Calculated properties

Task: estimate the LDA result for RuPtGa2 [#225].
Answer: N(E) within ~0.2 eV of E_F 0.396 states/eV per atom

Q: What does HSE06 give for YZrIr2Al [I-4m2] (remark: without LO-TO splitting)?
A: The ω_max(Γ) is 342 cm-1.

Task: estimate the PET-OMat-S (machine-learned potential) result for KTlS2 [#187].
Answer: bulk modulus K 17 GPa

Q: What does PBEsol give for TiNbMo6 [P4/mmm]?
A: The theoretical band-gap energy is 0.00 eV.

Q: What does r2SCAN+rVV10 give for Ga7P3As4 [#160]?
A: The theoretical E_g (direct) is 1.261 eV.

Task: estimate the MS0 result for ordered Sr0.25Ca0.75RhSn [#107] (remark: doubtful: it includes the strain energy of another functional's geometry).
Answer: formation energy -0.70 eV per atom

Measurements on unstrained WSe2 (2H hexagonal, P63/mmc) find a = 3.282, c = 12.96 Å (quoted from earlier work). Measurements on unstrained WSe2 (P63/mmc) find a density of 9.2 g/cm³.
Task: estimate the r2SCAN+D3(BJ) result for 2H-WSe2 ((0001) biaxial strain, ε = +0.75%).
Answer: lattice parameter a 3.324 Å, c-axis lattice parameter 13.03 Å, ρ_calc 9.102 g/cm^3, average distance from each atom to its closest neighbor 2.535 Å, d_min(Se–first shell) 2.535 Å and maximum distance from Se to its first-shell neighbors 2.535 Å

Q: What does PBEsol give for SrPbHf2S4O2 [#44]?
A: The theoretical band-gap energy is 1.21 eV.

Q: What does GAM give for Na2TlNbO4 [#121]?
A: The static relative permittivity is 25.6.

Q: What does HSE06 give for Ge3S5Se [#8] (remark: doubtful: it includes the strain energy of another functional's geometry)?
A: The formation energy is -0.21 eV per atom.

Q: What does r2SCAN-L give for Cu2SnS3 [Imm2] (+2% biaxial strain in the (001) plane, other dimensions held)?
A: The N(E) within ~0.2 eV of E_F is 0.074 states/eV per atom.

In the lab, Ta2AlC (MAX phase, P63/mmc) shows a bulk modulus of 251 GPa.
Q: What does PBEsol give for Ta2AlC [R3m]?
A: The bulk modulus K is 206 GPa.

Q: What does r²SCAN give for ordered Hf0.5Zr0.5TiAs [#107] (at 10 GPa)?
A: The wavenumber of the lowest-lying optical phonon at the Brillouin zone centre (negative if imaginary) is 112.8 cm-1.

Task: estimate the mTASK result for Na3YP2O8 [#12] (remark: doubtful).
Answer: hole effective mass (harmonic mean over directions) 4.693 m_0

Experimentally, MgZnO2 (alloy, P63mc) has a band gap of 4.5 eV (film).
Q: What does MGGAC give for MgZnO2 [R3m]?
A: The theoretical band-gap energy is 2.36 eV.

Task: estimate the LDA result for Y3PdAg2 [#123].
Answer: N(E) within ~0.2 eV of E_F 0.732 states/eV per atom

Task: estimate the r²SCAN result for Th2N2Se [P-3m1] (+2% uniaxial strain along [1-100]).
Answer: V/N 20.5 Å³ per atom

Q: What does BLYP give for LiScPb2O6 [#146] (+1.6% [11-20] uniaxial strain)?
A: The direction-averaged optical dielectric constant is 5.902 and the isotropically averaged refractive index n(λ → ∞) is 2.429.

Q: What does PET-OMat-S (machine-learned potential) give for ZrPtZn [P-62m]?
A: The V/N is 17.7 Å³ per atom.

Q: What does HSE06 give for SrPtZnAl2 [#107]?
A: The formation energy is -0.67 eV per atom.

Q: What does r2SCAN+D3(BJ) give for PdSiS4 [#12]?
A: The ρ_calc is 3.940 g/cm^3, the average distance from each atom to its closest neighbor is 2.304 Å, the lattice parameter a is 11.41 Å, the b is 3.360 Å, the c-axis lattice parameter is 5.863 Å and the conventional unit cell angle β is 99.99 °.

Task: estimate the PET-OMAD-S (machine-learned potential) result for MoPt5 [#10].
Answer: V/N 15.0 Å³ per atom

Task: estimate the r²SCAN result for Fr3Cs3H2Br4 [#12].
Answer: formation energy -1.45 eV per atom

Q: What does r²SCAN give for Pb2Ge3 [#12]?
A: The N(E) within ~0.2 eV of E_F is 0.141 states/eV per atom.